{"formula": "Ba2AgO2F", "sg": "R-3m", "xc": "LDA+U", "B_0 [GPa]": 59}
{"formula": "Sc2In2Al3N7", "sg": "No. 160", "xc": "DFT (r2SCAN)", "remark": "without LO-TO splitting", "highest Γ-point phonon frequency [1/cm]": 736}
{"formula": "MnIn2S2Se2", "sg": "No. 1", "case": "constrained to the MnGa2S2Se2 lattice", "xc": "PBEsol+DMFT", "largest persistent d-electron local moment in the paramagnet [μ_B]": 4.748, "max. instantaneous d moment [μ_B]": 4.775}
{"formula": "TiAgF6", "sg": "No. 2", "case": "+1% (001) biaxial strain", "xc": "DFT (LDA)", "maximum site-projected spin moment [μ_B]": 0.567}
{"formula": "VPd3Au2", "sg": "No. 65", "case": "constrained to the TiPd3Au2 lattice", "xc": "DFT (r2SCAN)", "mean nearest-neighbour (NN) spacing [Å]": 2.752, "average distance from the V site to its 12 nearest neighbors [Å]": 2.783}
{"formula": "YNi4Sn", "sg": "No. 65", "case": "constrained to the YNi4Ge lattice", "xc": "hybrid DFT (HSE06)", "DOS within ~0.2 eV of E_F [states/eV per atom]": 0.452}
{"formula": "Mg3ZnO4", "sg": "P3m1", "case": "+2% uniaxial strain along [0001]", "xc": "BLYP", "cell volume per atom [Å^3/atom]": 12.8}
{"formula": "Sn3S2Se2Te2", "sg": "P3m1", "xc": "HSE06+D3(BJ)", "ΔH_f [eV per atom]": -0.34}
{"formula": "ZrCoZnIn", "sg": "No. 216", "xc": "DFT-PBEsol", "ΔH_f [eV per atom]": -0.24}
{"formula": "Rb2Zn2OSe2", "sg": "No. 12", "case": "+1% [100] uniaxial strain", "xc": "DFT-PBEsol", "remark": "without LO-TO splitting", "highest Γ-point phonon frequency [1/cm]": 624}
{"formula": "In4Ga3N3As4", "sg": "No. 160", "xc": "DFT (r2SCAN)", "lowest zone-center optical phonon frequency (negative if imaginary) [1/cm]": 29.32}
{"formula": "boron trichloride", "sg": "No. 176", "case": "at 3 GPa", "xc": "PBEsol+D3", "cell volume per atom [Å^3/atom]": 20.0, "measured": "BCl3 (P63/m) at ambient pressure: volume = 26.21 Å³/atom (diffraction)"}
{"formula": "Pt5Zn3", "sg": "No. 166", "xc": "DFT (r2SCAN)", "cell volume per atom [Å^3/atom]": 14.6}
{"formula": "InAlSb2", "sg": "No. 160", "case": "+1.6% [11-20] uniaxial strain", "xc": "hybrid DFT (HSE06)", "cell volume per atom [Å^3/atom]": 32.4}
{"formula": "wurtzite SiGe", "xc": "RPA@r2SCAN", "total energy per atom referenced to the zinc-blende (B3) structure [meV/atom]": 16.70}
{"formula": "AgInTe2", "sg": "C2/m", "xc": "BEEF-vdW", "cell volume per atom [Å^3/atom]": 28.8, "measured": "AgInTe2 (I-42d): volume = 33.02 Å³/atom (diffraction)"}
{"formula": "Pb5C2Ge2Sn", "sg": "No. 160", "xc": "DFT (r2SCAN)", "theoretical bandgap energy [eV]": 0.00}
{"formula": "CuAl2-type CuIn2", "xc": "PBEsol+SOC", "DOS within ~0.2 eV of E_F [states/eV per atom]": 0.373}
{"formula": "TiHfCN", "sg": "No. 119", "xc": "mBEEF", "DOS within ~0.2 eV of E_F [states/eV per atom]": 0.283}
{"formula": "BaRh3B2", "sg": "No. 191", "case": "+2% (0001) biaxial strain", "xc": "DFT-PBEsol", "lowest zone-center optical phonon frequency (negative if imaginary) [1/cm]": 78.81}
{"formula": "KNaBa2Br6", "sg": "No. 146", "xc": "r2SCAN+SOC", "cell volume per atom [Å^3/atom]": 39.5}
{"formula": "SrMg2H6", "sg": "No. 123", "xc": "hybrid DFT (HSE06)", "theoretical bandgap energy [eV]": 3.75}
{"formula": "VWB4", "sg": "No. 71", "xc": "hybrid DFT (HSE06)", "ΔH_f [eV per atom]": -0.44}
{"formula": "InGaMgO4", "sg": "No. 74", "xc": "hybrid DFT (HSE06)", "electron band mass [m_e]": 0.29}